Calculated properties

Q: What does r²SCAN+rVV10 give for RuZrBr6 in P31m, trigonal?
A: The theoretical smallest direct gap is 1.667 eV.

Q: What does HISS give for CdMgBe2Se4 in I-4, tetragonal?
A: The theoretical smallest direct gap is 3.837 eV, the hole mass (harmonic mean over directions) is 0.395 m_e, the shear modulus (Hill average) is 32.22 GPa, the Young's modulus (Hill average) is 83.19 GPa, the elastic constant C11 is 102.6 GPa and the elastic constant C12 is 52.12 GPa.

Q: What does DFT-HSE06 give for MgPb4Se4Te in Imm2, orthorhombic (in the unit cell of Hg4MgSe4Te) (remark: doubtful)?
A: The theoretical smallest direct gap is 0.259 eV.

Task: estimate the DFT-HSE06 result for half-Heusler GaPtTa (uniaxially strained by +2% along [110]).
Answer: theoretical smallest direct gap 1.530 eV

Q: What does MVS give for GaLiNa2F6 in Fm-3m, cubic?
A: The theoretical smallest direct gap is 7.639 eV.

Q: What does GW (G0W0@HSE06) give for RbHO in Cmc21, orthorhombic?
A: The theoretical smallest direct gap is 6.746 eV.

Task: estimate the B3PW91 result for LiAlO2 in I41/amd.
Answer: theoretical smallest direct gap 8.658 eV

Task: estimate the DFT-HSE06 result for Al6N2P3As in P3m1 (on the lattice of Ga6N2P3As).
Answer: theoretical smallest direct gap 0.326 eV

Task: estimate the GW (G0W0@HSE06) result for AgCu3Cl4 in I-42m, tetragonal (biaxially strained by -0.8% in the (001) plane).
Answer: theoretical smallest direct gap 2.439 eV

Task: estimate the HISS+SOC result for Zn2Hg2CdSe5 in R3m, rhombohedral.
Answer: theoretical smallest direct gap 1.038 eV and hole mass (harmonic mean over directions) 0.205 m_e

Task: estimate the evGW@r²SCAN result for AuKSi2 in P4/mmm, tetragonal.
Answer: theoretical smallest direct gap 1.778 eV

Task: estimate the DFT-HSE06 result for CuLaO2 in P63/mmc, hexagonal (biaxially strained by +1% in the (0001) plane).
Answer: theoretical smallest direct gap 3.920 eV

Task: estimate the rVV10 result for cinnabar-type HgSe in P3221 (+1.5% biaxial strain in the (11-20) plane).
Answer: theoretical smallest direct gap 0.654 eV
As measured, unstrained HgSe (F-43m) has a band gap of 0.0 eV (zero-gap material).

Q: What does GW (G0W0@HSE06) give for aluminium nitride in F-43m, cubic?
A: The theoretical smallest direct gap is 6.463 eV.
In the lab, AlN (F-43m) shows a smallest direct gap of 5.93 eV (film, spectroscopic ellipsometry).

Q: What does HISS give for InGaAl3P5 in Imm2 (-1% biaxial strain in the (001) plane)?
A: The theoretical smallest direct gap is 2.647 eV.

Task: estimate the CAM-B3LYP result for hexagonal GaInO3 (biaxially strained by +0.8% in the (11-20) plane).
Answer: theoretical smallest direct gap 6.547 eV
In the lab, unstrained GaInO3 (β-Ga2O3 type, C2/m) shows a band gap of 3.3 eV (approximate).